Computed values

Crystal	Symmetry	Case	Functional	Result	experiment
monoclinic LuSbI$_6$	C2	+1% (001) biaxial strain	RS-DDH	computed minimum direct band gap 3.600 eV	-
triclinic ZnAsSe$_2$S	P$\bar{1}$	-	DD-RSH-CAM	computed minimum direct band gap 2.231 eV	-
tetragonal PbZnLi$_2$O$_4$	I$\bar{4}$2m	-	GW (G0W0@HSE06)	computed minimum direct band gap 3.067 eV	-
stannite-type ZnCu$_2$GeSe$_4$	-	[100] axis strained uniaxially by -2.4%	HSE06 hybrid DFT	computed minimum direct band gap 0.855 eV; total energy per atom referenced to zero strain 1.979 meV per atom; tension-positive uniaxial stress -1.163 GPa	unstrained ZnCu2GeSe4 (I-4): band gap = 1.38 eV (powder, diffuse reflectance)
GeTe2	P3121	-	mBJ	computed minimum direct band gap 0.795 eV	-
InS	R3m	on the lattice of InSe	r²SCANh	computed minimum direct band gap 1.343 eV	unstrained InS (orthorhombic, Pnnm): smallest direct gap = 2.58 eV (single crystal, 10 K, optical absorption)
wurtzite InAs	-	[0001] axis strained uniaxially by -1.6%	GW (G0W0@HSE06)	computed minimum direct band gap 0.649 eV	InAs (wurtzite, P63mc): band gap = 0.48 eV (nanostructure, 10 K, polarized photocurrent spectroscopy)
tetragonal TaZrYO$_6$	P4$_2$nm	lattice parameters set to ScZrTaO$_6$ values	DFT (PBEsol)	computed minimum direct band gap 3.675 eV	-
HfGeO4	I41/a	+2.4% biaxial strain in the (001) plane, other dimensions held	HSE06 hybrid DFT	computed minimum direct band gap 5.829 eV	-
trigonal In$_4$P$_3$As	P3m1	[0001] axis strained uniaxially by +2.4%	PBEsol+D3	computed minimum direct band gap 0.249 eV	-
cubic InN	F$\bar{4}$3m	+1.6% (001) biaxial strain, out-of-plane dimension fixed	HSE06 hybrid DFT	computed minimum direct band gap 0.384 eV	unstrained InN (zincblende, F-43m): band gap = 0.61 eV (direct)
tetragonal Sr$_5$SSe$_4$	I4/mmm	at a pressure of 3 GPa	DD-r²SCANH	computed minimum direct band gap 3.778 eV	-